DFT results

| Compound | Symmetry | Case | Theory | Remark | Result | expt. |
|---|---|---|---|---|---|---|
| SrAgTeCl | P4/nmm | - | PET-OMat-S (machine-learned potential) | - | enthalpy of formation -1.44 eV per atom | - |
| V10Ru | C2/m | - | MACE-MPA-0 (machine-learned potential) | without LO-TO splitting | top zone-centre optical mode 269 cm-1 | - |
| trigonal SnW₃S₇Te | P3m1 | - | LDA | doubtful: it includes the strain energy of another functional's geometry | enthalpy of formation -0.60 eV per atom | - |
| C2H8CdI2N4O2 | P21/c | - | rVV10 | without LO-TO splitting | top zone-centre optical mode 3477 cm-1 | - |
| rhombohedral In₃AlAs₄ | R-3m | - | MS-B86bl | doubtful | electronic density of states near the Fermi level (within about 0.2 eV) 0.497 states/eV per atom | - |
| orthorhombic HfVMo₂N₂ | Amm2 | - | PBEsol+DMFT | - | calculated energy gap 0.00 eV | - |
| trigonal Hg₃RbK₂Bi₂ | P3m1 | - | mBEEF | doubtful: it includes the strain energy of another functional's geometry | enthalpy of formation -0.27 eV per atom | - |
| orthorhombic calcium titanium oxide | Pnma | - | LDA+U | - | volume 10.8 Å^3/atom | volume = 11.17 Å³/atom (298 K, diffraction) |
| tetragonal Nb₂IrGe₂ | P4/mbm | - | vdW-DF-cx | doubtful: it includes the strain energy of another functional's geometry | enthalpy of formation -0.38 eV per atom | - |
| H2Mn2O3 | P-3m1 | on the lattice of H2Zn2O3 | rev-vdW-DF2 | - | electronic density of states near the Fermi level (within about 0.2 eV) 0.365 states/eV per atom; DOS spin polarization near EF 49.26 %; elastic tensor component C11 124.0 GPa; elastic tensor component C12 64.92 GPa; elastic tensor component C13 26.82 GPa; elastic tensor component C33 121.9 GPa | - |
| monoclinic Au₃POSe₃ | Cm | - | r²SCAN+D3(BJ) | - | electronic density of states near the Fermi level (within about 0.2 eV) 0.079 states/eV per atom | - |
| rhombohedral CuRh₅Al₉ | R3 | at 3 gigapascals | r2SCAN | - | electronic density of states near the Fermi level (within about 0.4 eV) 0.406 states/eV per atom | - |